First-principles data

formula  symmetry  expt.  functional  result
LaScNi$_2$P$_2$ (lanthanum scandium nickel phosphide)  P$\bar{3}$m1, trigonal  -  DFT-r2SCAN  nearest neighbours (Ni–P) 2.25 Å; nearest neighbours (Sc–Ni) 2.80 Å; nearest neighbours (La–P) 3.09 Å
Na$_2$PuGeS$_4$  P2/m, monoclinic  -  DFT-r2SCAN  sizes of spin moments (with spin-orbit coupling, Pu) 3.83 μB
K$_2$CaCu$_6$O$_2$(AsO$_4$)$_4$  C2, monoclinic  -  r²SCAN+U  mean Bader charge (K) 0.89 e; mean Bader charge (Ca) 1.67 e; mean Bader charge (Cu) 1.24 e; mean Bader charge (As) 2.79 e; mean Bader charge (O) -1.23 e
Y-Au-Ga compound YAuGa  P$\bar{6}$m2, hexagonal  -  DFT-r2SCAN  absorption of a small sphere in water (400 to 700 nm) 20 μm²/μm³; absorption of a small sphere in water (700 to 1350 nm) 6.2 μm²/μm³
Ti$_2$Co$_2$Ir$_2$ZnAl  P$\bar{4}$m2, tetragonal  -  DFT-r2SCAN  net magnetic moment 0.00 μB/atom
La$_2$TiPd$_3$Ge$_4$ (lanthanum titanium palladium germanide)  P$\bar{4}$m2, tetragonal  -  DFT-r2SCAN  states at the Fermi level per eV per atom of its element (La 5d) 0.48; states at the Fermi level per eV per atom of its element (La 4f) 0.073; states at the Fermi level per eV per atom of its element (Ti 3d) 1.24; states at the Fermi level per eV per atom of its element (Pd 4d) 0.24; states at the Fermi level per eV per atom of its element (Ge 4s) 0.031; states at the Fermi level per eV per atom of its element (Ge 4p) 0.32
Y5Ni2Au2  Cmce  -  DFT-r2SCAN  colour CIELAB (L*) 78; colour CIELAB (a*) -1; colour CIELAB (b*) 2; colour CIELAB (C*) 2
La-Y-Mg compound LaY$_3$Mg$_2$  P4/mmm, tetragonal  -  DFT-r2SCAN  interband ε2 (3 eV) 9.0; interband ε2 (5 eV) 3.6
La-Ni-Cu compound La$_3$Ni$_4$Cu$_2$  C2/m, monoclinic  -  DFT-r2SCAN  elastic constant (C46) 9.6 GPa
La-Zn-Ga compound La$_3$Zn$_2$Ga  P4/mmm, tetragonal  -  DFT-r2SCAN  nearest neighbours (La–Zn) 3.23 Å; nearest neighbours (La–Ga) 3.25 Å
Ba2CaBi2  P-3m1  -  r²SCAN+rVV10 shifted to the HSE06 gap  refractive index at 589 nm (across c) 3.92; refractive index at 589 nm (along c) 3.65
Rb$_2$PuCl$_5$ (rubidium plutonium chloride)  Pnma, orthorhombic  -  r²SCAN+U  mean Bader charge (Rb) 0.87 e; mean Bader charge (Pu) 2.08 e; mean Bader charge (Cl) -0.76 e
H3K2Rb  #164  -  r²SCAN with spin–orbit coupling  valence spin splitting 0.00 meV; valence spin splitting coefficient α 0.00 eV Å; conduction spin splitting 0.00 meV; conduction spin splitting coefficient α 0.00 eV Å
NaSn$_2$MoF$_8$ (sodium tin molybdenum fluoride)  P$\bar{1}$, triclinic  -  DFT-HSE06  sizes of the largest moments within atomic spheres (Mo) 1.75 μB
Sc$_6$Ru$_5$Si (scandium ruthenium silicide)  Cmmm, orthorhombic  -  DFT-r2SCAN  volume 16.4 Å³/atom
LiLa2TaO6  P21/c  -  DFT-r2SCAN  electrons per atom (filled shells, La 5d) 1.1; band centre from the valence band top (filled shells, La 5d) -2.26 eV; electrons per atom (filled shells, La 4f) 0.2; band centre from the valence band top (filled shells, La 4f) -1.28 eV; electrons per atom (filled shells, Ta 5d) 2.3; band centre from the valence band top (filled shells, Ta 5d) -3.14 eV
C$_{15}$H$_{15}$Cl$_2$N$_5$OPd  P$\bar{1}$, triclinic  -  r²SCAN+rVV10  electrons per atom (filled shells, Pd 4d) 8.7; band centre from the valence band top (filled shells, Pd 4d) -1.58 eV; electrons per atom (filled shells, C 2p) 2.7; band centre from the valence band top (filled shells, C 2p) -5.04 eV; electrons per atom (filled shells, O 2p) 4.6; band centre from the valence band top (filled shells, O 2p) -3.21 eV
Li-Ba-Tl compound LiBaTl$_4$  Cmcm, orthorhombic  -  DFT-r2SCAN  mean Bader basin volume (Li) 3.9 Å³; mean Bader basin volume (Ba) 29.4 Å³; mean Bader basin volume (Tl) 35.0 Å³
BaAgSeF  P4/nmm, tetragonal  -  DFT-r2SCAN  elastic constant (C11) 97.9 GPa; elastic constant (C12) 28.8 GPa; elastic constant (C13) 41.4 GPa; elastic constant (C33) 61.9 GPa; elastic constant (C44) 29.4 GPa; elastic constant (C66) 19.9 GPa
Ba2Ir2In  Immm  -  DFT-r2SCAN  mean Bader basin volume (Ba) 26.6 Å³; mean Bader basin volume (Ir) 28.5 Å³; mean Bader basin volume (In) 24.9 Å³
K$_2$Zn$_2$Be$_3$F$_{12}$ (potassium zinc beryllium fluoride)  P2$_1$3, cubic  volume = 12.89 Å³/atom (diffraction)  DFT-r2SCAN  volume 12.8 Å³/atom
C20H16Cd2N10O16  P-1  -  r²SCAN+rVV10  electrons per atom (filled shells, Cd 4d) 10; band centre from the valence band top (filled shells, Cd 4d) -6.44 eV; electrons per atom (filled shells, C 2p) 2.5; band centre from the valence band top (filled shells, C 2p) -5.37 eV; electrons per atom (filled shells, O 2p) 4.6; band centre from the valence band top (filled shells, O 2p) -3.63 eV
Zr-Ni-Ga compound Zr$_2$Ni$_2$Ga  Immm, orthorhombic  -  DFT-r2SCAN  interband ε2 (3 eV) 13; interband ε2 (5 eV) 8.8
Sc-Hf-Co compound ScHfCo$_{10}$  Pmmm, orthorhombic  -  DFT-r2SCAN  calculated band gap with spin-orbit coupling 0.00 eV